Computed values

WFe22B6 (F-43m) by DFT-r2SCAN -> magnetisation μ0M 2.00 T, spin polarization ratio at the Fermi level -31 %
Mn2NiGe (P4/mmm, #123) by DFT-r2SCAN -> heat of formation -0.23 eV/atom
C16H19ClFN (P-1, #2) by r2SCAN+rVV10 -> electron band mass 5.20 mₑ
YMg2Si2 (P4/mmm) by DFT-r2SCAN -> plasma frequency 4.15 eV, square root of the mean-square Fermi velocity 6.50 ×10⁵ m/s, resistivity–mean free path product (ρλ) 19.9 ×10⁻¹⁶ Ω m², smallest principal plasma frequency 3.11 eV, ωp,max 4.58 eV, ρ × λ (best axis) 16.8 ×10⁻¹⁶ Ω m²
Cs2YbFe(CN)6 (Fm-3m, #225) by DFT-r2SCAN -> electron DOS mass mde 4.7 mₑ, conduction-band effective DOS at room temperature 2.5e+20 per cm³, energy offset of the second conduction band from the first 0.00 eV, energy separation ΔE to the next valence band 0.00 eV
FePt2Cu (Pmmm) by DFT-r2SCAN -> magnetisation μ0M 0.86 T, spin polarization ratio at the Fermi level -40 %
C3H2K2O5 (P21/c, #14) by r2SCAN+rVV10 -> cell volume per atom 12.6 Å³ per atom [experiment: volume = 13.12 Å³/atom (295 K, diffraction)]
Te4O9 (R-3) by r2SCAN+rVV10 -> C11 148 GPa, C12 61.3 GPa, C13 19.8 GPa, C33 54.4 GPa, C44 22.6 GPa, C14 -4.7 GPa
GdPd3As2 (C2/m, #12) by DFT-r2SCAN -> magnetic moment 0.00 μB/atom
NbFe2Ni8 (C2/m, #12) by DFT-r2SCAN (remark: metallic, and in good metals electrons carry most of the heat) -> bulk-to-shear modulus ratio 2.42, longitudinal wave speed cL 5.97 km s⁻¹, S-wave velocity VS 3.08 km s⁻¹, vm 3.45 km s⁻¹, TD 456 K, glass limit of κ_lat 1.3 W m⁻¹ K⁻¹
Ni5SiSb (P4/mmm, #123) by DFT-r2SCAN -> Ni 3d partial density of states at the Fermi level per eV per Ni atom 0.46, Si 3p partial density of states at the Fermi level per eV per Si atom 0.11, Sb 5s partial density of states at the Fermi level per eV per Sb atom 0.026, Sb 5p partial density of states at the Fermi level per eV per Sb atom 0.47
MgCo (Fd-3m) by DFT-r2SCAN -> zz component of the Mg electric-field-gradient tensor in its principal axis system 1.25 ×10²¹ V/m², ηQ(Mg) 1, abs(CQ) for Mg 6.03 MHz, highest ν_NQR(Mg) 1.60 MHz
Na3Tl2NbSe6 (C2/m) by r2SCAN+rVV10 -> mean Bader charge on sodium atoms 0.86 e, mean Bader charge on thallium atoms 0.71 e, mean Bader charge on niobium atoms 1.82 e, mean Bader charge on selenium atoms -0.97 e
SrIn2I4 (C2/m, #12) by r2SCAN+rVV10 -> average Bader volume per Sr atom 20.3 Å^3, average Bader volume per In atom 31.1 Å^3, average Bader volume per I atom 52.4 Å^3
Ta3V2W (Cmmm, #65) by DFT-r2SCAN -> heat of formation -0.04 eV/atom
Mg14AlCrO16 (Pmmm, #47) by r2SCAN+U shifted to the HSE06 gap -> calculated absorption threshold measured from the band-gap energy 0.20 eV, energy at which direct absorption first reaches 10 per micrometre 5.40 eV, α_dir(589 nm) 2.1 per μm, ideal solar cell efficiency for a 0.5 μm thick absorber with direct absorption only 21.3 %
LaNiZn11 (C2/m, #12) by DFT-r2SCAN -> hyperbolic window width 0.00 eV, average interband dielectric loss factor ε″ over the 800–2500 nm band 50
SrPdBr4 (I-4m2, #119) by r2SCAN+rVV10 -> calculated minimum vertical gap between the valence and conduction bands 1.21 eV
YMnCoC2 (I-4m2, #119) by DFT-r2SCAN -> C11 248 GPa, C12 119 GPa, C13 135 GPa, C33 201 GPa, C44 50.4 GPa, C66 153 GPa
NaTl2NpTe4 (P2/m, #10) by r2SCAN+rVV10 -> cell volume per atom 33.6 Å³ per atom
TaV2Au2 (I4/mmm, #139) by DFT-r2SCAN -> zz component of the Ta electric-field-gradient tensor in its principal axis system 6.29 ×10²¹ V/m², ηQ(Ta) 0.06, abs(CQ) for Ta 482 MHz, highest ν_NQR(Ta) 103 MHz, zz component of the V electric-field-gradient tensor in its principal axis system 0.78 ×10²¹ V/m², ηQ(V) 0.16
CaScF5 (Immm) by DFT-r2SCAN -> average Bader volume per Ca atom 12.8 Å^3, average Bader volume per Sc atom 8.0 Å^3, average Bader volume per F atom 17.7 Å^3
LuPSe4 (P-1) by r2SCAN+SOC -> valence-band spin splitting 0.00 meV, valence-band spin-splitting constant 0.00 eV Å, spin splitting of the conduction band 0.00 meV, conduction-band spin-splitting constant α 0.00 eV Å
Rb2HoPuTe4 (P2/m) by DFT-HSE06 (remark: 4f levels left out) -> calculated minimum vertical gap between the valence and conduction bands 1.97 eV
La2AuGaAl6 (P4mm) by DFT-r2SCAN -> shear modulus of elasticity 49.4 GPa, Young's modulus E 124 GPa, Poisson coefficient 0.25, volumetric mass density 5.65 g/cm³, bulk modulus (K) 83.4 GPa, AU 0.18
Yb5Pd2 (C2/c, #15) by DFT-r2SCAN -> plasma frequency 1.77 eV, square root of the mean-square Fermi velocity 2.06 ×10⁵ m/s, resistivity–mean free path product (ρλ) 35.3 ×10⁻¹⁶ Ω m², smallest principal plasma frequency 1.56 eV, ωp,max 2.09 eV, ρ × λ (best axis) 26.1 ×10⁻¹⁶ Ω m²
Sc3Mg2Ag (P4/mmm) by DFT-r2SCAN -> cell volume per atom 22.1 Å³ per atom
VFeRu2 (P4/mmm, #123) by DFT-r2SCAN -> cell volume per atom 13.3 Å³ per atom
Sr3Pd2Au2Ge4 (Immm, #71) by DFT-r2SCAN -> 4p orbital population per Ge atom (occupied states) 3.3, band center ε_4p − EF of occupied Ge states -2.84 eV
C14H11ErN2O11 (P-1, #2) by r2SCAN+rVV10 -> effective mass of holes at 16° to the ac-plane normal 28 mₑ, effective hole mass along a direction tilted 13° from the normal to the b–c plane 39 mₑ
Y2CuSi (Amm2, #38) by DFT-r2SCAN -> average interband dielectric loss factor ε″ over the 800–2500 nm band 27
Pd3Se2 (Cmcm, #63) by DFT-r2SCAN -> closest Pd–Se contact distance 2.50 Å